DFT results

Task: estimate the r2SCAN result for CoPt2NiSi2 in R3m (P = 6 GPa).
Answer: mean atomic volume 13.8 Å3/atom

Q: What does PBEsol give for CoPt in Pm-3m (remark: without LO-TO splitting)?
A: The highest Γ-point phonon frequency is 208 cm-1.

Q: What does PBE give for CdCrSe2 in R3m?
A: The total magnetic moment per atom is 1.00 μB per atom.

Task: estimate the r2SCAN result for cinnabar-type HgTe.
Answer: mean atomic volume 32.8 Å3/atom
Experimentally, HgTe (F-43m) has a volume of 33.50 Å³/atom (diffraction).

Q: What does MACE-MPA-0 (machine-learned potential) give for half-Heusler ZrPdSn ((111) plane strained biaxially by -0.75%)?
A: The strain energy is 1.526 meV atom⁻¹ and the average in-plane stress (tensile positive) is -1.519 GPa.

Task: estimate the LDA result for a sheet of NbSI2.
Answer: conduction-band effective mass 0.29 m_e

Q: What does PBEsol give for CuGaSe2 in P4/mmm?
A: The lattice parameter along the a axis is 3.703 Å, the c-axis length is 5.167 Å, the theoretical density is 6.824 g/cm³, the average nearest-neighbour interatomic distance is 2.584 Å, the shortest Cu–X distance (X in the first shell) is 2.584 Å and the distance from copper to the furthest atom in its first coordination sphere is 2.619 Å.
Measurements on CuGaSe2 (chalcopyrite, I-42d) find a density of 5.57 g/cm³ (298 K).

Q: What does PBEsol give for ZrVWC2 in R3m?
A: The density of states N(E) averaged over approximately EF ± 0.2 eV is 0.335 states/eV per atom.

Q: What does LAK give for Pb2ZrTiO6 in I4mm?
A: The computed energy band gap is 2.84 eV.

Q: What does PBE+D3(BJ) give for Ga2AlAs3 in R3?
A: The enthalpy of formation is -0.35 eV per atom.

Q: What does r2SCAN give for K2NaMn2F7 in I4/mmm?
A: The maximum local spin moment is 4.580 μ_B.

Task: estimate the PBEsol result for VNF in Cmmm (in the NbNF lattice).
Answer: average nearest-neighbour interatomic distance 2.013 Å and mean bond length between the V site and its 6 nearest neighbours 2.078 Å